First-principles data

When Mg at the Al position in DyAl3Cl12 (P3_112) (Wyckoff position 3b (0.93, 0.07, 5/6)) is calculated with r2SCAN+rVV10 with HSE06 band edges (remark: further charges may be stable), the FWHM at 300 K of the luminescence from electron capture by a centre of charge 0 is 0.86 eV. We ran DFT (r2SCAN) on the (10-10) facet of MgZr2C (P6_3/mmc) (Mg (out of MgZr2) termination above 2 Zr (out of MgZr2) and 2 C) and found that its direction-averaged surface stress (tensile positive) is 1.1 N/m. When MnAl2(PO4)2(OH)2·8H2O (P-1) is calculated with r2SCAN+U, the volume per atom is 8.2 Å³ per atom. Measurements on MnAl2(PO4)2(OH)2·8H2O (P-1) find a volume of 8.25 Å³/atom (diffraction). We ran DFT (r2SCAN) on the (110) facet of Zr21S8 (I4/m) (Zr termination above S and 3 Zr) and found that its work function φ is 3.93 eV. When TiV3O9 (C2/c) is calculated with DFT (r2SCAN), the total magnetic moment per atom is 0.08 μB/atom. We ran hybrid DFT (HSE06) on the (101) facet of CrSbSe3 (Pnma) (Sb termination above a half layer of Se and Se, from the bulk band edges) and found that its ionization energy is 4.38 eV. When Ni at the Mg position in cubic Mg3P2 (under the most favorable growth conditions for the defect) is calculated with r2SCAN with HSE06 band edges (remark: further charges may be stable), the formation energy ΔE_f with the Fermi level at the center of the bandgap is 1.82 eV. We ran DFT (r2SCAN) on the (100) facet of TiFeRhAl (F-43m) (a half layer of FeRh termination above TiAl) and found that its shift of the outer Fe atoms toward the vacuum, relative to the slab midplane is -0.29 Å and its shift of the outer Rh atoms toward the vacuum, relative to the slab midplane is -0.20 Å. We ran r2SCAN+U on a configurationally random alloy of La2NiPt0.25Ti0.75O6 (P2_1/c) and found that its mixing enthalpy ΔH_mix is -0.2 meV/atom, its regular-solution interaction parameter is -0.009 eV per shared site, its net spin magnetic moment per atom is 0.00 μB/atom, its theoretical density is 7.01 g/cc and its deviation from Vegard's law, (V − V_Vegard)/V_Vegard is 0.0 %. When interstitial Cd in HgCdTe2 (P-4m2) is calculated with hybrid DFT (HSE06) (remark: further charges may be stable), the (2+/+) double donor level above the valence band is 0.71 eV, the (2+/+) double donor level below the conduction band is 0.01 eV, the (+/0) donor level above the valence band is 0.72 eV and the (+/0) donor level below the conduction band is 0.00 eV. We ran DFT (r2SCAN) on a self-localized electron in Bi2TeO6 (P2_1/c) and found that its trapping energy is 0.78 eV, its energy level below the conduction band minimum is 2.17 eV, its structural distortion energy ΔE_dist is 1.39 eV and its barrier height for site-to-site hopping is 0.49 eV. When the Zr vacancy in Zr3O3N2 (Cmcm) (Wyckoff 4c, x = 0, y = 0.19, z = 0.25) is calculated with r2SCAN with HSE06 band edges, the (2+/+) double donor level above the valence band is 1.66 eV, the (2+/+) double donor level below the conduction band is 2.42 eV, the (+/0) donor level above the valence band is 1.92 eV, the (+/0) donor level below the conduction band is 2.16 eV, the (0/4-) transition level above the valence band is 2.26 eV and the (0/4-) transition level below the conduction band is 1.82 eV. When N at the Se position in ZnIn2TeSe3 (P1) (1a position (0.39, 0.92, 0.26), optimal growth conditions for forming this defect) is calculated with r2SCAN+rVV10 with HSE06 band edges (remark: further charges may be stable), the E_f(q = 0, E_F = E_VBM) is 3.00 eV and the E_f(q = -1, E_F = E_VBM) is 3.61 eV. When the (01-18) facet of HfZr3N4 (R-3m) (HfZr3N4 termination above HfZr3N4) is calculated with DFT (r2SCAN), the direction-averaged surface stress (tensile positive) is 4.1 N/m. When the (001) facet of YbPd2Si2 (I4/mmm) (a half layer of Yb termination above Si) is calculated with DFT (r2SCAN), the direction-averaged surface stress (tensile positive) is 0.4 N/m. When a configurationally random alloy of (BaxSr1−x)2CuO3 (x = 0.65) (Immm) is calculated with DFT (r2SCAN), the mean absolute spin magnetic moment within Cu atomic spheres is 0.43 μ_B. When MnP-type RuP is calculated with DFT (r2SCAN), the total magnetic moment per atom is 0.00 μB/atom. When the (001) surface of Ca2AuZn (Amm2) (ending in Ca over Zn) is calculated with DFT (r2SCAN), the work function φ is 2.70 eV. We ran r2SCAN with HSE06 band edges on Al at the Si position in La2Si2O7 (C2/m) (under the most favorable growth conditions for the defect) and found that its E_f(q = +1, E_F = E_VBM) is 2.15 eV, its E_f(q = 0, E_F = E_VBM) is 2.38 eV and its E_f(q = -1, E_F = E_VBM) is 3.40 eV. We ran DFT (r2SCAN) on the (100) facet of NbRuB (Pmma) (a half layer of Ru termination above NbRuB) and found that its work function φ is 4.16 eV. We ran DFT (r2SCAN) on the (011) facet of Y3SbO7 (Cmcm) (O termination above 2 O) and found that its shift of the outer O atoms toward the vacuum, relative to the slab midplane is -0.03 Å. When ThH2Cl2 (R-3m) is calculated with hybrid DFT (HSE06), the computed monolayer band gap is 3.89 eV. We ran DFT (r2SCAN) on a neutral Hf vacancy in Hf3NbO (Pm-3m) (Hf-rich) and found that its formation energy without structural relaxation is 2.52 eV and its total magnetic moment change ΔM is 0.0 μ_B. When a neutral Ni vacancy in Ni (Fm-3m) (Ni-rich) is calculated with DFT (r2SCAN), the E_f is 1.54 eV. Experiment gives Ni (Fm-3m) a vacancy formation energy of 1.8 eV (positron annihilation). We ran hybrid DFT (HSE06) on Cd at the Ga position paired with B at the Ga position in GaN and found that its pairing energy (B_Ga (q = +1) + Cd_Ga (q = 0) ⇌ (B_Ga–Cd_Ga) (q = +1), positive means attraction) is 0.36 eV, its pairing energy (B_Ga (q = 0) + Cd_Ga (q = 0) ⇌ (B_Ga–Cd_Ga) (q = 0), positive means attraction) is 0.37 eV and its pairing energy (B_Ga (q = 0) + Cd_Ga (q = -1) ⇌ (B_Ga–Cd_Ga) (q = -1), positive means attraction) is 0.24 eV. We ran r2SCAN with HSE06 band edges on a Rb antisite on the Sm site in RbSmO2 (R-3m) (remark: further charges may be stable) and found that its number of unpaired non-4f electrons (q = -1) is 1 and its number of unpaired non-4f electrons (q = -2) is 0.00. We ran DFT (r2SCAN) on Ba2YCu2CoO7 (Pmmm) and found that its volume per atom is 13.4 Å³ per atom. We ran DFT (r2SCAN) on a configurationally random alloy of V3Si0.5Sn0.5 (Pm-3n) and found that its mixing enthalpy ΔH_mix is 19.5 meV/atom, its regular-solution interaction parameter is 0.313 eV per shared site, its net spin magnetic moment per atom is 0.00 μB/atom, its theoretical density is 6.69 g/cc and its deviation from Vegard's law, (V − V_Vegard)/V_Vegard is -1.7 %. We ran r2SCAN+rVV10 on NbSe2I2 (C2/m) and found that its exfoliation energy is 14.3 meV/Å², its exfoliation energy is 62 meV/atom and its monolayer ionization energy is 5.47 eV. We ran DFT (r2SCAN) on the (0001) facet of Sc4PdAgZn2 (R-3m) (a half layer of Ag termination above Sc) and found that its work function φ is 3.20 eV. We ran r2SCAN+rVV10 on the (001) facet of Bi4Te5Se (C2/m) (a half layer of Te termination above Te and Bi) and found that its surface energy σ is 0.27 J/m^2. When the (100) surface of Ca3Ge2P4 (P21/c) (ending in Ca (out of CaGe) over half a plane of P, Ge, 2 Ca, Ge (out of CaGe) and P, from the bulk band edges) is calculated with hybrid DFT (HSE06), the conduction band minimum below the vacuum level is 0.81 eV.